First-principles data

r2SCAN meta-GGA run on LiK₂BO₃ (space group C2, #5) finished: K_0 = 49 GPa
isotropic Eliashberg theory in r2SCAN run on Be₂Sc₃Si₄ (space group C2/m, #12) finished: superconducting transition temperature from isotropic Eliashberg theory = 0.0 K
Boltzmann equation in PBEsol run on gadolinium sesquichloride (Gd₂Cl₃) (space group C2/m, #12), temperature: 300 finished: average phonon linewidth-to-frequency ratio at 300 K from the Boltzmann transport equation with PBEsol = 1.43 %, coherence fraction κ_C/κ_L at 300 K (PBEsol, BTE) = 2.64 %
r2SCAN+rVV10 run on Ag₂Pt₃ (space group R-3m, #166) finished: K_0 = 208 GPa
GGA-PBEsol run on Pt₆SrAs₂ (space group Pa-3, #205) finished: cell volume per atom = 18.0 A^3/atom
r2SCAN meta-GGA run on galaxite (manganese(II) aluminate) finished: K_0 = 200 GPa [measured: bulk modulus = 200 GPa (single crystal, Brillouin scattering)]
r2SCAN meta-GGA run on FeCo5Al4 (space group R-3m), (10-17) surface finished: surface energy γ = 2.52 J m-2
HSEsol run on BiGa2S4 (space group P4/nnc) finished: ε_s = 14.5
Boltzmann equation in r2SCAN+U+rVV10 run on Mo₂MgO₄ (space group Fd-3m, #227) (remark: without scattering by spins) finished: lattice thermal conductivity along the least conductive direction at 300 K (BTE, r2SCAN+U) = 29.27 W m-1 K-1, ratio of κ_ph along the most conductive direction to that along the least conductive (300 K, Boltzmann equation, r²SCAN+U) = 1.00, average lattice thermal conductivity at 300 K from the Boltzmann transport equation with r2SCAN+U = 29.27 W m-1 K-1, average lattice thermal conductivity at 300 K for a grain size of 20 nm (r2SCAN+U+rVV10) = 6.23 W m-1 K-1
r2SCAN meta-GGA run on tristrontium tungstate (Sr₃WO₆) (space group Fm-3m, #225) finished: magnetization M = 0.00 Bohr magnetons per atom
r2SCAN meta-GGA run on Cu2Al (space group Cmcm), (010) surface finished: work function = 4.67 eV
linear response in r2SCAN run on Ga₈Ag₃Na₃ (space group Immm, #71) finished: electron-phonon coupling constant λ = 0.52